First-principles data

## Mg₄ZnO₅ in Immm, Cd_Zn defect, on 1 of 5 sublattice sites
GGA-PBEsol results
energy of substitution: 1.4 eV

## Zr₂Al in I4/mcm, (101) surface, film thickness 4.2 Å
r²SCAN results
specific surface energy: 1.8 J m⁻²

## chalcopyrite magnesium silicon nitride in I4̄2d, (110) surface, film thickness 9.8 Å
r²SCAN results
calculated band gap: 3.1 eV
expt.: bulk MgSiN2 (Pna21): band gap 5.6 eV (X-ray emission and absorption)

## Na₄MoWO₈ in F4̄3m
PET-MAD-S 1.6 (machine-learned potential) results
atomic volume: 13 Å^3/atom

## epsilon-Au₃In, (001) surface, film thickness 10.2 Å
GGA-PBE results
remark: doubtful: it includes the strain energy of another functional's geometry
specific surface energy: 0.5 J m⁻²

## chalcopyrite copper gallium diselenide
GGA-PBEsol results
atomic volume: 22 Å^3/atom
expt.: volume 21.76 Å³/atom (293 K, diffraction)

## ZrSn₂S₃Se₃ in Cm
DFT-LDA results
calculated smallest direct gap: 0.521 eV

## InLiO in P4/mmm, neutral Va_O defect, 24 atoms/cell
DFT-LDA results
electronic density of states near the Fermi level (within about 0.4 eV): 0.176 states/eV per atom

## Mo₄SSe₄Te₃ in Pm, Sb_Te defect (site 3 of 3), on 1 of 6 sublattice sites
rVV10 results
calculated largest gap near E_F: 0.387 eV
calculated HOMO-LUMO energy gap ΔE_HL: 0.000 eV

## tantalum nitride (TaN), (112̄0)-oriented slab, roughly 7 Å in thickness, outermost Ta sites occupied by Mo
DFT-LDA results
workfunction: 4.8 eV

## KFeCl₃ in Pnma, (001) surface, film thickness 7.1 Å
MACE-MPA-0 (machine-learned potential) results
specific surface energy: 0.2 J m⁻²

## In₃GaAl₂N₆ in P3m1, neutral Va_N defect (site 2 of 6), 36-atom supercell, referenced to the pure elements
PET-OMat-S (machine-learned potential) results
formation energy E_f: 3.1 eV